First-principles data

[PBE] Ge₂N₂O (Cmc2₁, orthorhombic): density = 4.375 g/cm³, mean distance to the nearest neighbour = 1.816 Å, lattice constant a = 9.459 Å, lattice constant b = 5.850 Å, lattice constant c = 5.193 Å, mean distance from the Ge site to its 4 nearest neighbours = 1.841 Å; vs experimental value: a = 9.312, b = 5.755, c = 5.105 Å (diffraction, on the paper's own axes)
[PBEsol] MnCdSn₂O₆ (R3, rhombohedral): calculated band gap = 0.0 eV
[GW (G0W0 from PBE)] tetragonal ZrOS (P4/nmm), +0.75% biaxial strain in the (001) plane: calculated smallest direct gap = 1.700 eV
[WC] ZrN (P6₃/mmc, hexagonal), -1.5% biaxial strain in the (0001) plane: volume = 12 Å³/atom; vs experimental value: unstrained ZrN (Fm-3m): volume 11.99 Å³/atom (diffraction)